DFT results

We ran MACE-MPA-0 (machine-learned potential) on tantalum monoboride in Cmcm, orthorhombic (ε_biax = +1.6% in the (001) plane) (remark: without LO-TO splitting) and found that its highest-frequency Γ mode without LO–TO splitting is 550 cm^-1. We ran PBEsol on ordered CaS0.25Se0.75 in P4/mmm, tetragonal (remark: without LO-TO splitting) and found that its highest-frequency Γ mode without LO–TO splitting is 261 cm^-1. We ran rVV10 on PdTeSe in P21/c, monoclinic (+1.6% axial strain along [010] at fixed cross-section) (remark: without LO-TO splitting) and found that its highest-frequency Γ mode without LO–TO splitting is 186 cm^-1. We ran PBEsol on ordered InP0.4Sb0.6 in I-4m2, tetragonal (remark: without LO-TO splitting) and found that its highest-frequency Γ mode without LO–TO splitting is 286 cm^-1. When CaPtWO6 in P312, trigonal is calculated with PET-OMAD-S (machine-learned potential) (remark: without LO-TO splitting), the highest-frequency Γ mode without LO–TO splitting is 743 cm^-1. We ran r²SCAN on Sr4N2BrI in R-3m, rhombohedral (remark: without LO-TO splitting) and found that its highest-frequency Γ mode without LO–TO splitting is 427 cm^-1. We ran optB88-vdW on ordered BBr0.5I2.5 in Pm, monoclinic (under an applied pressure of 8 GPa) (remark: without LO-TO splitting) and found that its highest-frequency Γ mode without LO–TO splitting is 746 cm^-1. We ran PBEsol on Cd2SnSiP4 in I-42m, tetragonal (keeping the Cd2SnSiAs4 lattice) (remark: without LO-TO splitting) and found that its highest-frequency Γ mode without LO–TO splitting is 396 cm^-1. We ran PET-MAD-S 1.6 (machine-learned potential) on SrAu2 in Fd-3m (remark: without LO-TO splitting) and found that its highest-frequency Γ mode without LO–TO splitting is 142 cm^-1. When HgZn3SeTe3 in Amm2 is calculated with r²SCAN (remark: without LO-TO splitting), the highest-frequency Γ mode without LO–TO splitting is 177 cm^-1. When ordered ZnS0.75Te0.25 in R3m, rhombohedral is calculated with HSE06 (remark: without LO-TO splitting), the highest-frequency Γ mode without LO–TO splitting is 334 cm^-1. We ran GAM on barium disulfide in Immm, orthorhombic (ε_biax = +2.4% in the (010) plane) (remark: without LO-TO splitting) and found that its highest-frequency Γ mode without LO–TO splitting is 534 cm^-1. Measurements on BaS2 (C2/c) find a highest zone-centre phonon of 474 cm⁻¹ (nanostructure, Raman). We ran PET-OMat-S (machine-learned potential) on antiperovskite Co3CuN (remark: without LO-TO splitting) and found that its highest-frequency Γ mode without LO–TO splitting is 581 cm^-1. We ran PBEsol on In2GaAlP3Sb in Cm, monoclinic (remark: without LO-TO splitting) and found that its highest-frequency Γ mode without LO–TO splitting is 383 cm^-1. When magnesium dicarbide in P42/mnm, tetragonal (ε_biax = +0.8% in the (110) plane) is calculated with PBEsol (remark: without LO-TO splitting), the highest-frequency Γ mode without LO–TO splitting is 1951 cm^-1. We ran SevenNet-l3i5 (machine-learned potential) on In3Al2NP4 in Imm2, orthorhombic (remark: without LO-TO splitting) and found that its highest-frequency Γ mode without LO–TO splitting is 654 cm^-1.